First-principles data

Task: estimate the PBE+D3(BJ) result for Ca₂N (R3̄m).
Answer: near-Fermi-level density of states (DOS, window half-width ≈ 0.2 eV) 0.312 states/eV per atom and mean Fermi velocity ⟨vF⟩ 4.437 10⁵ m/s

Q: What does GGA-PBEsol give for alpha-rhombohedral B (uniaxially strained by +1.5% along [11̄00], zero transverse strain)?
A: The E_strained − E_unstrained is 1.769 meV/atom and the uniaxial stress (tension positive) is 6.809 GPa.

Q: What does LDA (VWN) give for Ru₃WO₈ (R3̄) (+2.4% isotropic strain within the (0001) plane)?
A: The near-Fermi-level density of states (DOS, window half-width ≈ 0.4 eV) is 0.656 states/eV per atom.

Q: What does GGA-PBEsol give for HfZr₂TiO₈ (P2) (pressurized to 6 GPa) (remark: doubtful)?
A: The direction-averaged hole mass mh (harmonic mean) is 2.556 m_0.

Task: estimate the LDA result for La₂RuAlO₆ (I4/m) (-1% isotropic strain within the (001) plane).
Answer: total magnetic moment per atom 0.10 μB per atom

Q: What does GGA-PBE give for perovskite-type Mn4C (Pm-3m) (on the lattice of Mn4N) (remark: doubtful)?
A: The elastic stiffness coefficient c44 is 127.2 GPa, the maximum local spin moment is 3.207 Bohr magnetons, the VRH Poisson's ratio is 0.217, the polycrystalline longitudinal elastic wave velocity vl is 7.731 km/s, the S-wave velocity of the polycrystalline material is 4.647 km/s and the elastic-constant Debye temperature TD is 699.8 K.

Q: What does r2SCAN+rVV10 give for 3R-MoS2 (R3m) (+0.8% uniaxial strain along [11-20])?
A: The V/N is 18.1 Å³/atom.
In the lab, unstrained MoS2 (R3m) shows a volume of 17.73 Å³/atom (diffraction).

Task: estimate the PBE+U result for Ba3FeO4F (I4/mcm).
Answer: total magnetic moment per atom 0.00 μB per atom